How well do first-principles methods describe NaSr3Be3B3O9F4 (R3m)?

Lattice constant a
- calculated, DFT-r2SCAN: 10.51 Å
- lab: 10.447 Å (93 K, diffraction)

Lattice constant c
- calculated, DFT-r2SCAN: 8.373 Å
- lab: 8.309 Å (93 K, diffraction)

Volume
- calculated, HSEsol: 11.34 Å³/atom
- calculated, DFT-r2SCAN: 11.6 Å³/atom
- lab: 11.38 Å³/atom (93 K, diffraction)